Calculated properties

With PBE0@PBE, we obtain for InGaS3 (R3c) a calculated band gap E$_{g}$ of 1.9 eV. Experimentally, InGaS3 (P61) has a band gap of 2.73 eV (imaging spectroscopic ellipsometry). With PBE, we obtain for Co$_{3}$PdSi$_{4}$ (R3) a calculated band gap E$_{g}$ of 0.0 eV. With LDA, we obtain for a nanosheet of PbSe (lead(II) selenide) a calculated band gap E$_{g}$ of 1.1 eV. With HSE06@PBE, we obtain for the WZ indium(III) phosphide(11-20) surface (thickness t = 6.3 Å) a calculated band gap E$_{g}$ of 1.9 eV. Experiment gives InP (P63mc) a band gap of 1.42 eV (nanostructure, 300 K, photoluminescence). With LDA, we obtain for a nanosheet of Sn$_{2}$SSe (Pmc2$_{1}$) (4-layer) a calculated band gap E$_{g}$ of 0.6 eV. With r2SCANh, we obtain for Al$_{2}$MgO$_{4}$ spinel (Fd-3m) a calculated band gap E$_{g}$ of 6.8 eV. With PBE, we obtain for the AgBiAsI(11-20) surface (P3m1) (thickness t = 8.5 Å) a calculated band gap E$_{g}$ of 0.6 eV. With RPBE, we obtain for a nanosheet of Hf$_{2}$ZrSe$_{6}$ a calculated band gap E$_{g}$ of 0.5 eV.